r²SCAN run on Zr2CuZn (Fm-3m) finished: formation energy per atom = -0.18 eV atom⁻¹
r²SCAN run on Lu4RuOs (No. 123) finished: formation energy per atom = -0.39 eV atom⁻¹
r²SCAN run on RbTlO2 (No. 166) finished: formation energy per atom = -1.12 eV atom⁻¹
r2SCAN+rVV10 run on CsTlBi2S4 (P2/m) finished: formation energy per atom = -0.71 eV atom⁻¹
r2SCAN+rVV10 run on XeIBr (No. 14) finished: formation energy per atom = -0.08 eV atom⁻¹
r²SCAN run on Li2Zn3Al (No. 194) finished: formation energy per atom = -0.18 eV atom⁻¹
r2SCAN+rVV10 run on TaPb4Se2 (No. 156) finished: formation energy per atom = -0.42 eV atom⁻¹
r²SCAN run on TiPd3Zn2H (No. 123) finished: formation energy per atom = -0.53 eV atom⁻¹
r²SCAN run on rock-salt LaAs (Fm-3m) finished: formation energy per atom = -1.84 eV atom⁻¹ [measured: formation enthalpy = -73 kcal/mol (NaCl structure)]
r2SCAN+rVV10 run on Na2SbAsS4 (No. 4) finished: formation energy per atom = -0.75 eV atom⁻¹
r²SCAN run on Tc2Be (I4/mmm) finished: formation energy per atom = -0.20 eV atom⁻¹
r2SCAN+rVV10 run on LiSrN (No. 187) finished: formation energy per atom = -0.51 eV atom⁻¹
HSE run on CsCdP (No. 63) finished: formation energy per atom = -0.28 eV atom⁻¹
r²SCAN run on K3BaSbTe (No. 187) finished: formation energy per atom = -1.08 eV atom⁻¹
r²SCAN run on CrB-type strontium monosilicide (No. 63) finished: formation energy per atom = -0.55 eV atom⁻¹ [measured: formation enthalpy = -103.4 kJ/mol (powder, 298 K, Knudsen effusion mass spectrometry and weight loss)]
r2SCAN+rVV10 run on CsCaCl3 (caesium calcium chloride) (No. 140) finished: formation energy per atom = -2.69 eV atom⁻¹